crystal	space group	system	measured	functional	remark	result
ordered In0.125Ga0.125Al0.75Sb	Cm	-	-	r2SCAN0	-	theoretical smallest direct gap 2.050 eV
NiAs-type MgS	P6<sub>3</sub>/mmc, #194	-	-	TASK	-	theoretical smallest direct gap 6.264 eV
ordered Mg<sub>0.5</sub>Zn<sub>0.5</sub>Se	P3m1, #156	-	-	DFT-PBEsol	-	theoretical smallest direct gap 1.579 eV
thallium gold cadmium sulfide (TlAuCdS<sub>2</sub>)	P2/c, #13	in the unit cell of TlAgCdS<sub>2</sub>	-	DFT-PBEsol	-	theoretical smallest direct gap 1.433 eV
SrHOCl	P63mc	+1.5% biaxial strain in the (11-20) plane	-	mBJ	-	theoretical smallest direct gap 7.598 eV
rock-salt CdS	Fm-3m, #225	-	CdS (wurtzite, P63mc): band gap 2.41 eV (300 K)	DFT-HSE06	-	theoretical smallest direct gap 2.742 eV
Tl<sub>2</sub>SeCl<sub>4</sub>Br<sub>2</sub>	I4/mmm, #139	-3% isotropic strain within the (001) plane	-	DSH	-	theoretical smallest direct gap 3.832 eV
ordered Mg<sub>0.25</sub>Cd<sub>0.75</sub>O	Pmmm, #47	+3% isotropic strain within the (001) plane	-	DFT-HSE06	-	theoretical smallest direct gap 1.218 eV; mean in-plane stress, positive in tension 6.809 GPa
calcium gold selenide (CaAu<sub>2</sub>Se<sub>2</sub>)	P-3m1, #164	-	-	revM06	-	theoretical smallest direct gap 0.577 eV
Na<sub>2</sub>HgGeS<sub>4</sub>	I-42m, #121	-	-	optPBE-vdW	-	theoretical smallest direct gap 1.359 eV
GeIBr<sub>2</sub>	C2/m, #12	-	-	GLLB-SC	-	theoretical smallest direct gap 3.806 eV
In<sub>2</sub>Al<sub>2</sub>PSb<sub>3</sub>	R3m, #160	-	-	DFT-r2SCAN	doubtful: the gap is so narrow that the bands may be crossed or inverted	theoretical smallest direct gap 0.036 eV
Chevrel-phase Mo<sub>3</sub>S<sub>4</sub>	-	shear strain of +4.5% between the [11-20] and [0001] directions	-	non-SCC DFTB+LJ (tight binding)	doubtful: the gap is so narrow that the bands may be crossed or inverted	theoretical smallest direct gap 0.064 eV
rubidium barium rhodium fluoride (RbBaRhF<sub>6</sub>)	F-43m, #216	-	-	QSGW	-	theoretical smallest direct gap 7.756 eV
titanium thallium oxide (Ti<sub>6</sub>Tl<sub>2</sub>O)	Fm-3m, #225	-	-	PBEsol0	doubtful	theoretical smallest direct gap 1.090 eV
Ba3Y4O9	R3	-	band gap 5.59 eV (powder, diffuse reflectance)	TASK	-	theoretical smallest direct gap 5.553 eV